Simulation summary

At the PBE level, a sheet of HfSnSeS3 (+1.6% uniaxial strain in its plane, at right angles to a shortest lattice vector) (remark: doubtful: the gap is so narrow that the bands may be inverted) shows a directional harmonic mean hole mass ⟨1/m$_{h}$*⟩⁻¹ of 0.326 mₑ. At the PBE level, Li$_{3}$Cr$_{2}$Zn$_{3}$ (space group P4mm) shows an average volume per atom of 15.8 A^3/atom. At the MACE-MPA-0 (machine-learned potential) level, NiSi (space group Pmmn) (remark: doubtful: it relaxed to a cell whose proportions differ from the given one's by over 8%) shows an average volume per atom of 11.5 A^3/atom. When NiSi (Pnma) is measured, the volume is 12.10 Å³/atom (diffraction). At the HSE06+D3(BJ) level, rhombohedral BiAlO$_{3}$ (space group R3c) shows a calculated smallest valence-to-conduction band gap at the same k-point of 4.283 eV. At the PBEsol level, SnSiO4 (space group Cmmm) (-3% biaxial strain in the (100) plane) shows a lowest optical phonon frequency at Γ (imaginary shown as negative) of 112.6 1/cm. At the rev-vdW-DF2 level, CdSnS$_{2}$ (space group R3m) (remark: doubtful) shows an electron effective mass of 0.60 mₑ. At the PBE level, HfMo$_{2}$N$_{3}$ (space group P$\bar{3}$m1) shows a density of states within about 0.2 eV of the Fermi energy of 0.499 states/eV per atom. According to LDA, TiNbN$_{2}$ (space group P4/mmm) has a heat of formation of -1.71 eV per atom. According to r2SCAN, Ba2AgSb (space group Fm-3m) (remark: without LO-TO splitting) has a top zone-centre optical mode of 91 1/cm. According to LAK, CuBiO2 (space group Immm) has a calculated smallest valence-to-conduction band gap at the same k-point of 1.056 eV. According to PBE, Sc3InN4 (space group Pmmm) has an average volume per atom of 11.9 A^3/atom. At the LDA level, In$_{2}$SbBr (space group P$\bar{6}$m2) shows a density of states within about 0.2 eV of the Fermi energy of 0.430 states/eV per atom. At the PBEsol level, MoTiN2 (space group P4/mmm) shows a mean magnitude of the group velocity on the Fermi surface of 5.577 10⁵ m/s. According to GFN1-xTB (tight binding), ordered Ge$_{0.5}$Si$_{2.5}$N$_{4}$ (space group Pm) (+0.8% biaxial strain in the (001) plane) has an average volume per atom of 11.7 A^3/atom. According to r2SCAN, NiIr (space group Pm$\bar{3}$m) (at 1.5 GPa) has a density of states within about 0.2 eV of the Fermi energy of 1.008 states/eV per atom and a mean magnitude of the group velocity on the Fermi surface of 4.524 10⁵ m/s. At the MACE-MPA-0+D3(BJ) (machine-learned potential) level, Ta$_{2}$O$_{5}$ (space group Cm) (+3% uniaxial strain along [001]) shows a strain energy per atom of 10.06 meV atom⁻¹ and a uniaxial tensile stress (negative in compression) of 8.311 GPa. At the AM05 level, B2NAs (space group R3m) shows an average volume per atom of 9.7 A^3/atom. According to PBE, MnSbO$_{3}$ (space group C2/c) (spins alternating (100) planes) has a theoretical density of 5.602 g/cc and an average nearest-neighbor distance of 1.932 angstrom. According to r2SCAN, Cs$_{2}$CO$_{3}$ (space group P6$_{3}$/mcm) has a heat of formation of -1.81 eV per atom. Measurements on Cs2CO3 (P21/c) find a formation enthalpy of -1139.7 kJ/mol (298 K). According to PBE, calcite-type NaNO$_{3}$ (at 1.5 GPa) has a lowest optical phonon frequency at Γ (imaginary shown as negative) of 68.16 1/cm, a one-third of the trace of the high-frequency dielectric tensor of 2.267, a polarization-averaged long-wavelength refractive index of 1.506 and a signed birefringence (n$_{ε}$ − n$_{ω}$) of -0.232. When NaNO3 (nitratine, R-3c) at ambient pressure is measured, the refractive index is 1.5 (at 589 nm, mean refractive index). When NaNO3 (soda-niter, R-3c) at ambient pressure is measured, the size of the birefringence is 0.251 (single crystal, at 589 nm). At the PBEsol level, TlInSSe (space group P4/mmm) (at 1 GPa) shows a density of states within about 0.2 eV of the Fermi energy of 0.467 states/eV per atom and a mean magnitude of the group velocity on the Fermi surface of 7.670 10⁵ m/s. According to PET-MAD-S 1.6 (machine-learned potential), CuPt-type GaAs$_{0.5}$Sb$_{0.5}$ has a heat of formation of -0.31 eV per atom. According to GLLB-SC, Na2WO4 (space group Fd-3m) (at 20 GPa) has a calculated smallest valence-to-conduction band gap at the same k-point of 7.753 eV. At the WC level, MgCd2Te3 (space group P3m1) shows an electron effective mass of 0.09 mₑ. According to r2SCAN, Rb$_{2}$SbNbO$_{6}$ (space group Fm$\bar{3}$m) has a heat of formation of -2.22 eV per atom. According to r2SCAN, AlN (+3.6% biaxial strain in the (0001) plane) has a lowest optical phonon frequency at Γ (imaginary shown as negative) of 260.9 1/cm and a one-third of the trace of the high-frequency dielectric tensor of 4.300. In the lab, unstrained AlN (P63mc) shows an electronic permittivity of 4.6. At the r2SCAN level, RbPbI$_{2}$Br (space group Pmmm) (at 3 GPa) shows a cell length a of 4.209 angstrom, a unit-cell parameter b of 5.632 angstrom, a unit-cell edge length c of 8.260 angstrom, a theoretical density of 5.311 g/cc, an average nearest-neighbor distance of 3.178 angstrom and a shortest Pb–neighbor distance in the first coordination shell of 2.816 angstrom. According to vdW-DF, MoC (space group P6$_{3}$/mmc) (remark: doubtful: it includes the strain energy of another functional's geometry) has a heat of formation of -0.06 eV per atom. Experimentally, MoC (phase not stated) has a formation enthalpy of -2 kcal/mol (298 K). At the PBEsol level, hexagonal MnSb shows a net spin moment of 1.59 Bohr magnetons per atom. In the lab, it shows a saturation moment per atom of 1.75 μB (0 K). At the r²SCAN+rVV10 level, MoReSe4 (space group P-6m2) shows a net spin moment of 0.17 Bohr magnetons per atom. At the r2SCAN level, In$_{3}$Sb (space group Pmm2) shows a calculated electronic band gap of 0.00 eV. According to HSE06, Sn3HfO8 (space group Cmmm) has a calculated smallest valence-to-conduction band gap at the same k-point of 3.251 eV.